According to PET-OMat-S (machine-learned potential), AlC4SiTi6 in No. 187 ((0001) biaxial strain, ε = +1%) has a volume of 12.6 Å³ per atom.
According to PET-MAD-S 1.6 (machine-learned potential), TaVO5 in Pm has a volume of 12.4 Å³ per atom. Experimentally, TaVO5 (Pnma) has a volume of 16.19 Å³/atom (diffraction).
At the PBE level, Nd2Co12As3P4 in P-6 shows a volume of 13.0 Å³ per atom.
At the PBEsol level, GeO4Si in No. 3 shows a volume of 13.2 Å³ per atom.
According to PET-OMAD-S (machine-learned potential), CSi in No. 156 ((10-10) biaxial strain, ε = +3%) has a volume of 10.9 Å³ per atom. As measured, unstrained CSi (R3m) has a volume of 10.36 Å³/atom (diffraction).
According to PBEsol, GeNi2Si in No. 11 ((001) biaxial strain, ε = -1%) has a volume of 12.3 Å³ per atom.
At the PBEsol level, Ag9GaIn2 in No. 10 shows a volume of 17.3 Å³ per atom.
At the PBE+D3(BJ) level, Ga8Se7S in P3m1 (at 1 GPa) shows a volume of 23.5 Å³ per atom.
According to EAM (force field), NiAu2Cu in C2/m (at 3 GPa) has a volume of 14.2 Å³ per atom.
According to AM05, half-Heusler PtSnTh has a volume of 25.4 Å³ per atom.
According to GFN1-xTB (tight binding), GeSi5Sn2 in No. 160 ((100) biaxial strain, ε = -1%) has a volume of 24.3 Å³ per atom.
According to PBEsol, PbSeSnTe in No. 160 (at 2 GPa) has a volume of 28.6 Å³ per atom.
According to r2SCAN, Co2NiRuSi8 in No. 12 ((100) biaxial strain, ε = -1%) has a volume of 13.0 Å³ per atom.
At the PBE level, LiNaNb2O6 in No. 146 shows a volume of 12.4 Å³ per atom.
According to PET-OMAD-S+D3(BJ) (machine-learned potential), AsGa3PSb in No. 156 has a volume of 22.9 Å³ per atom.
At the PET-OMAD-S (machine-learned potential) level, MoN2Ta in No. 187 shows a volume of 10.3 Å³ per atom.
According to PET-OMAD-S (machine-learned potential), Ge2Se3Sn2Te in No. 123 (at 0.5 GPa) has a volume of 24.9 Å³ per atom.
According to GFN1-xTB (tight binding), GeSi11 in No. 8 ((001) biaxial strain, ε = +3.6%) has a volume of 23.2 Å³ per atom.
According to PBE+U, BaNb2O11V2 in No. 166 has a volume of 16.4 Å³ per atom.
At the PBE level, TaVS5 in I4mm shows a volume of 31.9 Å³ per atom.
According to LDA, HgMgS2 in No. 186 has a volume of 23.8 Å³ per atom.
According to SevenNet-l3i5 (machine-learned potential), CoTa2 in No. 140 ((001) biaxial strain, ε = +2%) has a volume of 15.9 Å³ per atom. Experimentally, unstrained CoTa2 (I4/mcm) has a volume of 15.49 Å³/atom (diffraction).
According to r²SCAN+D3(BJ), Nb2O10TaV in No. 6 (-0.75% uniaxial deformation along [100]) has a volume of 11.9 Å³ per atom.
According to PET-MAD-S 1.6 (machine-learned potential), HfO8Sn3 in No. 47 has a volume of 12.2 Å³ per atom.
At the LDA level, O6SnSr2Ti in No. 123 shows a volume of 12.3 Å³ per atom.
According to MACE-MPA-0 (machine-learned potential), C15b HfNi5 has a volume of 12.5 Å³ per atom.
At the AM05 level, B1 NSc shows a volume of 11.2 Å³ per atom. In experiments on it, the volume is 10.94 Å³/atom (diffraction).
According to MACE-MPA-0 (machine-learned potential), Pt6AgIn in P4/mmm has a volume of 16.3 Å³ per atom.
According to PBE, C2Cr2Pd in No. 71 has a volume of 10.3 Å³ per atom.
According to SevenNet-l3i5 (machine-learned potential), Co3NiSi8 in No. 139 has a volume of 12.9 Å³ per atom.
At the PBE level, VW2SiGe5 in Cm shows a volume of 15.1 Å³ per atom.
According to PET-OMAD-S (machine-learned potential), Li2NbO6Ta in No. 146 (+0.8% uniaxial deformation along [1-100]) has a volume of 10.5 Å³ per atom.